We ran SevenNet-l3i5 (machine-learned potential) on Ru$_{2}$CaSrO$_{6}$ (Imm2) (uniaxially strained by -1.5% along [100]) and found that its mean atomic volume is 12.2 Å^3/atom. We ran PBE+U on Cr$_{2}$LaCa$_{3}$O$_{8}$ (Amm2) and found that its mean atomic volume is 12.6 Å^3/atom. We ran PBEsol on AlInSb$_{2}$ (Cm) (-0.75% (010) biaxial strain) and found that its mean atomic volume is 31.5 Å^3/atom. We ran PBE on MnK$_{2}$PI (Ima2) (+1% (100) biaxial strain) (remark: not the ground state) and found that its lattice parameter a is 6.654 angstrom, its b-axis lattice constant is 7.687 angstrom, its length of lattice vector c is 13.67 angstrom, its density is 2.764 g/cm3, its avg. NN distance r$_{NN}$ is 2.934 angstrom and its shortest P–neighbor distance in the first coordination shell is 2.368 angstrom. When In4S3Se3 (P2/m) (+1.5% biaxial strain in the (001) plane) is calculated with PBE+D3(BJ), the mean atomic volume is 24.6 Å^3/atom. When a 2D sheet of MoWS$_{4}$ is calculated with GLLB-SC, the m$_{e}$* is 0.41 m0. We ran MS2 on CdHgSe$_{2}$ (P3m1) (at 3 GPa) and found that its mean atomic volume is 27.5 Å^3/atom. Experimentally, MgSiO3 (R-3) has a volume of 8.75 Å³/atom (diffraction). When MgSiO$_{3}$ ilmenite is calculated with SevenNet-l3i5 (machine-learned potential), the mean atomic volume is 9.1 Å^3/atom.